NbVC [P3m1] / DFT-PBEsol / density of electronic states g(E) within roughly 0.4 eV on either side of the Fermi level: 0.647 states/eV per atom
GST124 [R3m], sheet, 1L / DFT-r2SCAN (remark: doubtful) / EA: 4.67 eV
InGaAlAs3 (indium gallium aluminum arsenide) [P63mc], (10-10)-oriented surface, 10.6 Å thick film / PBEsol+D3(BJ) (remark: doubtful: it includes the strain energy of another functional's geometry) / surface energy per unit area: 0.80 J m-2
PtFe intermetallic [R-3m], (10-10)-oriented surface, 6.3 Å thick film / DFT-PBEsol / magnetic moment per atom: 1.72 μ_B/atom
Al4GeO8 [C2/m], (001)-oriented surface, 7.6 Å thick film / PBE0@PBE / computed bandgap energy: 4.40 eV
Ca6Cu3Al19Sn2 [Cmm2], middle pair / DFT-PBEsol / density of electronic states g(E) within roughly 0.4 eV on either side of the Fermi level: 0.296 states/eV per atom / E_int of the pair (< 0 for attraction): 0.013 eV
Sc2InN3 (scandium indium nitride) [C2/m], (100)-oriented surface, 13.6 Å thick film / DFT-PBEsol / mean nearest-neighbor separation: 2.219 angstrom / distance between the top and bottom atomic planes of the slab: 11.31 angstrom / minimum interatomic distance: 2.163 angstrom
Sn5Ge (tin germanide) [P1], Sb substituting for Sn (site 8 of 10), 1/20 substitution / DFT-r2SCAN (remark: doubtful: it includes the strain energy of another functional's geometry) / substitutional energy: 0.25 eV
ordered Hf0.5Zr0.5O2 [P-4m2], neutral vacancy on the Zr sublattice, 24-atom supercell / DFT-r2SCAN / mean outward displacement of first-shell atoms from the defect site: 0.021 angstrom / maximum host-atom displacement: 0.300 angstrom
alpha-zirconium monosilicide, (010)-oriented surface, 5.7 Å thick film / DFT-PBE / electron work function: 3.74 eV
alpha-germanium nitride, neutral vacancy on the N sublattice (site 2 of 4), 28-atom supercell, Ge-rich conditions / DFT-PBEsol / defect formation energy: 2.62 eV
α-cesium chloride [Pm-3m], (110)-oriented surface, 23.0 Å thick film / HSE06@PBE / computed bandgap energy: 5.70 eV [observed: bulk CsCl (Pm-3m): band gap = 8.2 eV]
scandium aluminate [R3c] / PBE+rVV10L / atomic volume: 10.0 Å³/atom [observed: ScAlO3 (Pnma): volume = 9.30 Å³/atom (diffraction)]
ordered Mg0.5Zn0.5Sn0.75Ge0.25O3 [R3] / DFT-PBEsol (remark: doubtful) / direction-averaged hole mass mh (harmonic mean): 2.506 m_0
alpha-Sr2VO4 [I4/mmm], (001) surface, 12.6 Å film / DFT-PBEsol / density of electronic states g(E) within roughly 0.2 eV on either side of the Fermi level: 0.368 states/eV per atom / spin polarization P close to the Fermi level: 84.17 % / highest spin magnetic moment among all atomic sites: 0.644 Bohr magnetons
Ga2NP [P3m1], (11-20)-oriented surface, 3.5 Å thick film / MACE-MPA-0 (machine-learned potential) / surface energy per unit area: 0.32 J m-2